First-principles data

Formula  Symmetry  Theory  Remark  Calculated band gap [eV]  experimental value
ordered Hf0.75Zr0.25O2  I-42m, No. 121  HSE06  -  6.16  -
chalcopyrite cadmium germanium arsenide  -  HSE06  -  0.52  band gap 0.53 eV (0 K)
La4Al3O10  I4/mmm, No. 139  r2SCAN  -  0.00  -
Y3NTe3  P21/c, No. 14  HSE06  -  1.79  -
MgAl4O7  C2/c  HSE06  -  6.17  -
HfSnO4  P2/c  HSE06  -  5.20  -
TiTa2Fe8Al  P3m1, No. 156  r2SCAN  -  0.00  -
PrAsTe  Pnma, No. 62  HSE06  4f levels left out  0.46  -
Nb6Mo5Ir  Immm, No. 71  r2SCAN  -  0.00  -
Rb2Mn3S4  Ibam, No. 72  HSE06  -  3.48  -
hexagonal lithium zinc antimonide  -  HSE06  -  1.03  -
Mo3Zn2N  P4132, No. 213  r2SCANh  -  0.00  -
Rb2K(CO3)F  C2  HSE06  -  5.53  -
La2Si3O9  P63/m, No. 176  HSE06  -  6.09  -
half-Heusler LiMgSb  F-43m  r2SCAN+rVV10  -  1.30  -
NaCuSe2  Pnnm  HSE06  -  0.93  -
TlY4S3  P63/mmc  r2SCAN  -  0.00  -
CuInSnS4  Imma, No. 74  HSE06  -  1.33  CuInSnS4 (alloy, Fd-3m): band gap 1.52 eV (UV-vis-NIR spectroscopy)
YMg4Pd15  P4/mmm  r2SCAN  -  0.00  -
ordered ReSe0.5S1.5  P-1, No. 2  HSE06  -  1.73  -
Mg2Ga2Te5  P-3m1, No. 164  HSE06  -  0.69  -
SrAs2O6  P-31m  r2SCAN  -  4.40  -
Tl2BaTe2  R-3m  r2SCAN  -  1.66  -
Mn3Fe  Immm, No. 71  r2SCAN  -  0.00  -
Hg5TeSe4  P3m1  r2SCAN+rVV10  -  0.00  -
BaZnOSe  Cmcm, No. 63  HSE06  -  3.00  -
La6OsO12  R-3, No. 148  r2SCAN  -  0.32  -
double perovskite barium manganese tungstate  -  HSE06  -  3.33  -
double perovskite NaCa2IO6  -  r2SCAN+rVV10  -  3.75  -
ordered CdTe0.5Se0.25S0.25  I-4, No. 82  r2SCAN  -  1.10  -
AgMnAs2O7  C2, No. 5  r2SCAN+U  -  0.36  -
Ta2Be17  R-3m, No. 166  r2SCAN  -  0.00  -